According to r2SCAN, LiAgTe (Pnma) has a volume of 22.7 Å³ per atom. At the r2SCAN level, CaScCo$_{4}$Si$_{4}$ (P4/mmm) shows a volume of 14.1 Å³ per atom. According to r2SCAN, CuGe$_{2}$P$_{3}$ (Imm2) has a volume of 19.2 Å³ per atom. At the r2SCAN level, SrBiO$_{2}$Br (Cmcm) shows a volume of 21.3 Å³ per atom. When it is measured, the volume is 20.88 Å³/atom (diffraction). At the r2SCAN+rVV10 level, Cs$_{4}$RbAu$_{2}$Cl$_{3}$ (P4/mmm) shows a volume of 34.4 Å³ per atom. According to HSE06, SnGe$_{2}$O$_{6}$ (P$\bar{3}$1m) has a volume of 10.1 Å³ per atom. According to r2SCAN, ErMg (Pm-3m) has a volume of 26.6 Å³ per atom. Measurements on it find a volume of 26.49 Å³/atom (diffraction). According to r2SCAN+rVV10, In$_{9}$Ta$_{4}$F$_{24}$ (P$\bar{1}$) has a volume of 17.3 Å³ per atom. At the r2SCAN+rVV10 level, Cs2B12Br12 (R-3) shows a volume of 24.9 Å³ per atom. According to r2SCAN+rVV10, ordered K$_{0.5}$Li$_{0.5}$AlSb (P$\bar{6}$m2) has a volume of 27.4 Å³ per atom. At the PBEsol level, In$_{2}$TeSe$_{2}$ (Cc) shows a volume of 31.0 Å³ per atom. According to r2SCAN, CaLa$_{3}$H$_{2}$ (R3m) has a volume of 29.2 Å³ per atom. According to r2SCAN+rVV10, Y$_{2}$CI$_{2}$ (P$\bar{3}$m1) has a volume of 27.0 Å³ per atom. At the r2SCAN level, Pt$_{4}$Al$_{4}$Si$_{3}$ (P$\bar{4}$3m) shows a volume of 17.7 Å³ per atom. According to r2SCAN+rVV10, CoScO$_{3}$ (R3c) has a volume of 9.7 Å³ per atom. According to r2SCAN, HfSiTe (P4/nmm) has a volume of 23.0 Å³ per atom. In the lab, it shows a volume of 21.84 Å³/atom (diffraction). According to r2SCAN, delafossite CoPdO$_{2}$ (R$\bar{3}$m) has a volume of 10.2 Å³ per atom. At the r2SCAN+rVV10 level, Zn$_{2}$PoO$_{3}$Br$_{2}$ (Pccn) shows a volume of 19.7 Å³ per atom. According to r2SCAN, PdPt$_{3}$ (P6$_{3}$/mmc) has a volume of 15.3 Å³ per atom. According to r2SCAN+rVV10, LiBa(CO$_{3}$)F (P$\bar{6}$) has a volume of 12.8 Å³ per atom. According to r2SCAN, LaCd2Si2 (I4/mmm) has a volume of 21.9 Å³ per atom. At the r2SCAN level, CsIn3O5 (Pmmm) shows a volume of 15.9 Å³ per atom. According to r2SCAN, TlBiMo$_{2}$O$_{8}$ (Pccm) has a volume of 15.7 Å³ per atom. According to PBEsol, LiAlBr4 (P21/m) has a volume of 29.8 Å³ per atom.